Compound, Space group, System, Method, Remark, Result, experiment
manganous iodide, "P-3m1, trigonal", -, r²SCAN, -, ΔHf -0.84 eV/atom, formation enthalpy -242.7 kJ/mol (298 K)
hexagonal lanthanum tribromide, "P63/m, hexagonal", -, r²SCAN0, -, computed smallest direct gap 5.67 eV, band gap 5.9 eV
α-niobium hemicarbide, "Pnma, orthorhombic", -, LDA, -, a-axis length 10.807 angstrom; b lattice parameter 3.057 angstrom; c 4.918 angstrom, -
2MC-IO7Sb5, -, -, vdW-DF-cx, -, ΔHf -1.25 eV/atom, -
Zn3In2S6, P3m1, on the r2SCAN+rVV10 structure, PBE0, -, computed smallest direct gap 1.38 eV, band gap 2.8 eV (optical absorption)
nickel hexathiohypodiphosphate, "C2/m, monoclinic", -, revTPSS, it relaxed far from the starting structure; in its own antiferromagnetic order, net spin moment 0.00 Bohr magnetons per atom, -
zirconium(III) iodide, "Pmmn, orthorhombic", -, BLYP, it relaxed far from the starting structure, average volume per atom 124.8 Å³/atom, ZrI3 (P63/mcm): volume 37.78 Å³/atom (diffraction)
Ge3Ta5, "I4/mcm, tetragonal", -, BLYP, -, a-axis length 6.752 angstrom; c 12.261 angstrom, "a = 6.599, c = 12.01 Å (α)"
rutile-type iridium(IV) oxide, -, -, HSEsol, -, ΔHf -0.87 eV/atom, formation enthalpy -241.5 kJ/mol (298 K)
As2In2Sr, "P63/mmc, hexagonal", -, r²SCAN0, -, G (polycrystalline average) 36.2 GPa; isotropic modulus of elasticity E 89.0 GPa; Poisson coefficient ν in the isotropic approximation 0.227; stiffness matrix element C11 106 GPa; stiffness matrix element C12 29.8 GPa; stiffness matrix element C13 29.0 GPa, -
zinc gallium oxide spinel, -, -, HSEsol, -, electronic contribution to the dielectric constant 3.65, "electronic permittivity 3.78 (single crystal, infrared ellipsometry)"
europium(II) titanate, "Pm-3m, cubic", -, GGA-PBEsol, -, B0 194 GPa, "bulk modulus 180.9 GPa (cubic perovskite, powder, 300 K, high-pressure x-ray diffraction)"
strontium tetraborate, "Pmn21, orthorhombic", -, revTPSS, -, average volume per atom 8.4 Å³/atom, volume 8.37 Å³/atom (diffraction)
monoclinic copper monoxide, -, -, optB86b-vdW, -, net spin moment 0.00 Bohr magnetons per atom, -
marcasite-type chromium diantimonide, -, -, r²SCAN+rVV10, -, cohesive energy E_coh 3.20 eV/atom, -
CsCl-type TmAu, Pm-3m, -, PBE0, -, average volume per atom 22.1 Å³/atom, volume 21.80 Å³/atom (diffraction)
AsISe, "P21/c, monoclinic", -, OFR2, -, ΔHf -0.18 eV/atom, -
half-Heusler hafnium nickel stannide, -, -, r²SCAN+rVV10, -, B0 142 GPa, -
NaYbS2, R-3m, -, BLYP, -, average volume per atom 23.7 Å³/atom, volume 22.07 Å³/atom (diffraction)
rock salt argentous fluoride, "Fm-3m, cubic", -, r²SCAN, -, a-axis length 4.923 angstrom, a = 4.936 Å (NaCl structure)
strontium lithium aluminum nitride, "P-1, triclinic", -, rev-vdW-DF2, -, a-axis length 5.854 angstrom; b lattice parameter 7.489 angstrom; c 9.944 angstrom; lattice angle α 83.62 °; unit-cell angle β 76.84 °; lattice angle γ 79.58 °, -
calcium ferrite-type strontium indium oxide, -, on the r2SCAN structure, HISS, -, computed energy band gap 4.40 eV, "band gap 3.67 eV (orthorhombic, powder, diffuse reflectance)"
B6O, R-3m, -, PBE0, -, average volume per atom 7.3 Å³/atom, volume 7.34 Å³/atom (diffraction)
chalcopyrite copper aluminum selenide, "I-42d, tetragonal", -, r²SCAN+D3, -, computed smallest direct gap 1.59 eV, "band gap 2.7 eV (chalcopyrite, 298 K)"